Ti8Si(100) surface (I4/mmm), film thickness 4.3 Å; DFT-r2SCAN; surface formation energy: 2.10 J m-2
NbIr2Rh (P4/mmm); DFT-r2SCAN; unit cell dimension a: 3.896 angstrom; unit-cell edge length c: 3.874 angstrom
W2MoSe2Te4 (P-6m2); r²SCAN+rVV10; unit cell dimension a: 3.457 angstrom; unit-cell edge length c: 21.47 angstrom
Ti4AlC2S(11-20) surface (P-6m2), film thickness 4.7 Å; DFT-HSE06; calculated energy band gap: 0.00 eV
W2Mo8Cr(001) surface (C2/m), film thickness 13.4 Å; HSE12 (remark: doubtful: it includes the strain energy of another functional's geometry); surface formation energy: 4.04 J m-2
Ag2HgSnTe4 (Fmm2); DFT-PBEsol; calculated energy band gap: 0.00 eV
Pb5Sn2S5Se2 (Cm), neutral Se-on-S antisite defect (SeS) (site 2 of 5), relative to the pure elements, supercell of 42 atoms; DFT-PBEsol; formation enthalpy: 0.09 eV
Tl2TeCl2Br4 (C2/m); DFT-PBEsol; calculated minimum direct band gap: 2.294 eV
β-Mg2P2O7; SevenNet-0+D3(BJ) (machine-learned potential); G_Hill: 63.10 GPa; modulus of elasticity (Hill average): 160.6 GPa; Hill-averaged Poisson ratio: 0.272; aggregate compressional wave velocity VP: 8.021 km s⁻¹; speed of sound (shear waves, polycrystal): 4.486 km s⁻¹; Debye temperature derived from elastic moduli: 674.4 K
Nb2Mo3Si10 (Fmmm); r²SCAN+SOC; density of states within about 0.4 eV of the Fermi energy: 0.229 states/eV per atom
KCdCl3 (Imma), S substituting for Cl (4-fold site), 1 in 18; DFT (LDA) (remark: doubtful: it includes the strain energy of another functional's geometry); ΔE_sub: 2.95 eV
ScPt2Ag (I4/mmm), neutral Ag-on-Pt antisite defect (AgPt), simulation box of 32 atoms; DFT-r2SCAN; average outward displacement of the defect's nearest neighbors: 0.021 angstrom; largest displacement of a host atom: 0.075 angstrom
SrSbS2I(010) surface (P2_1/m), film thickness 15.7 Å; TASK; calculated energy band gap: 2.61 eV
CdCl2-type CdBr2, free-standing 2D crystal, N = 5 layers; HSE06@PBE; EA: 3.97 eV
CoCu4(10-11) surface (R-3m), film thickness 8.6 Å; DFT-r2SCAN; avg. NN distance rNN: 2.451 angstrom; film thickness t from the outermost nuclear positions: 8.008 angstrom; minimum interatomic distance: 2.393 angstrom
BaWO4 (C2/c), Se substituting for W, 1 in 4; DFT-PBEsol; ΔE_sub: 5.68 eV
Zr4GeC2S (P-6m2); PET-OMAD-S (machine-learned potential); G_Hill: 95.83 GPa; modulus of elasticity (Hill average): 236.8 GPa; elastic constant C11: 254.7 GPa; elastic constant C12: 87.01 GPa; elastic constant C13: 96.23 GPa; elastic constant C33: 278.3 GPa
ScVO3 (Pnma), (001) surface, 5.0 Å film; DFT-PBEsol; total magnetic moment per atom: 0.40 Bohr magnetons per atom
NaCl-type HgPo; HISS; mean atomic volume: 30.0 Å³ per atom [lab value: volume = 30.52 Å³/atom (diffraction)]
HgZn2S3 (R3m); DFT-HSE06; calculated energy band gap: 1.75 eV
KGaSe2 (C2/c); GW (G0W0@r²SCAN); calculated width of the largest electronic gap close to EF: 3.886 eV; calculated occupied-unoccupied gap: 3.886 eV
Pb2TiNbO6 (P4/mmm), Ru on the Ti site (RuTi), 1 out of 4; rev-vdW-DF2; density of states within about 0.4 eV of the Fermi energy: 0.179 states/eV per atom
Mg2CdHgTe4 (I-4), I substituting for Te, 1 in 16; DFT-HSE06 (remark: doubtful: it includes the strain energy of another functional's geometry); ΔE_sub: 0.99 eV
CaRhCoP2 (I-4m2), (100) surface, 5.8 Å film; DFT-PBEsol; avg. NN distance rNN: 2.337 angstrom; film thickness t from the outermost nuclear positions: 4.564 angstrom; minimum interatomic distance: 2.112 angstrom